{"formula": "Rh₂Ni", "sg": "I4/mmm", "xc": "PBEsol", "V/N [Å³/atom]": 12.5}
{"formula": "Ga₃PdBa", "sg": "I4mm", "xc": "MACE-MPA-0 (machine-learned potential)", "V/N [Å³/atom]": 22.7}
{"formula": "kesterite-type SnZnCu₂Se₄", "case": "under biaxial strain of -0.5% in the (100) plane", "xc": "HSE06", "V/N [Å³/atom]": 23.4, "lab value": "unstrained SnZnCu2Se4 (I-42m): volume 22.93 Å³/atom (diffraction)"}
{"formula": "TiHf₂S₅Se", "sg": "Cm", "case": "uniaxially strained by +1.5% along [100]", "xc": "r2SCAN+D3(BJ)", "V/N [Å³/atom]": 22.0}
{"formula": "Nb₂TiHfSe₈", "sg": "C2/m", "xc": "optB88-vdW", "V/N [Å³/atom]": 23.5}
{"formula": "B₇NP₆", "sg": "I4̄m2", "xc": "PBEsol", "V/N [Å³/atom]": 10.7}
{"formula": "Cr₂TaN", "sg": "Cmmm", "xc": "PBEsol", "V/N [Å³/atom]": 11.4}
{"formula": "AlIn₄P₂N₃", "sg": "Imm2", "xc": "PET-MAD-S 1.6 (machine-learned potential)", "V/N [Å³/atom]": 18.0}
{"formula": "zincblende CdSe", "sg": "F4̄3m", "xc": "PET-OMat-S (machine-learned potential)", "V/N [Å³/atom]": 29.9, "lab value": "CdSe (P63mc): volume 28.05 Å³/atom (diffraction)"}
{"formula": "GaPtHf", "sg": "P6̄m2", "xc": "PBEsol", "V/N [Å³/atom]": 16.5}
{"formula": "InLiRb₂F₆", "sg": "Fm3̄m", "xc": "N12", "V/N [Å³/atom]": 14.7}
{"formula": "Al₂Si₂O₇", "sg": "C2/m", "xc": "AM05", "V/N [Å³/atom]": 9.8}
{"formula": "BiCo₄In₄Sb₃", "sg": "P4̄3m", "case": "uniaxially strained by -1% along [110]", "xc": "PBEsol", "V/N [Å³/atom]": 19.4}
{"formula": "Pt₃Ba₂", "sg": "R3̄m", "xc": "HSE06", "V/N [Å³/atom]": 28.5}
{"formula": "InAuNi", "sg": "F4̄3m", "xc": "PBEsol", "V/N [Å³/atom]": 17.7}
{"formula": "TaW5", "sg": "Cmmm", "case": "-3.6% uniaxial strain along [001]", "xc": "r2SCAN+D3(BJ)", "V/N [Å³/atom]": 15.8}
{"formula": "S", "sg": "Cmcm", "case": "external pressure of 8 GPa", "xc": "HSE06+D3", "V/N [Å³/atom]": 18.6, "lab value": "S (Fddd) at ambient pressure: volume 25.76 Å³/atom (298 K, diffraction)"}
{"formula": "Pt₅W", "sg": "P6̄2m", "case": "external pressure of 4.5 GPa", "xc": "CHGNet 0.3.0 (machine-learned potential)", "V/N [Å³/atom]": 15.3}
{"formula": "Heusler ScCu2In", "sg": "Fm-3m", "case": "+2% biaxial strain in the (001) plane", "xc": "r2SCAN+D3(BJ)-ATM+SOC", "V/N [Å³/atom]": 16.1, "lab value": "unstrained ScCu2In (Fm-3m): volume 16.09 Å³/atom (diffraction)"}
{"formula": "NiCo₃", "sg": "Pm3̄m", "case": "external pressure of 6 GPa", "xc": "r2SCAN", "V/N [Å³/atom]": 10.4}
{"formula": "SiGe7", "sg": "P-4m2", "xc": "MACE-MPA-0 (machine-learned potential)", "V/N [Å³/atom]": 22.9}
{"formula": "CsMg4Sb3", "sg": "P4/mmm", "case": "at 2 GPa", "xc": "MACE-MPA-0 (machine-learned potential)", "V/N [Å³/atom]": 30.6}
{"formula": "ZnAgAu₂", "sg": "P4/mmm", "xc": "PET-MAD-S 1.6 (machine-learned potential)", "V/N [Å³/atom]": 16.7}
{"formula": "SnPb₃S₄", "sg": "R3̄m", "case": "external pressure of 4 GPa", "xc": "r2SCAN", "V/N [Å³/atom]": 24.6}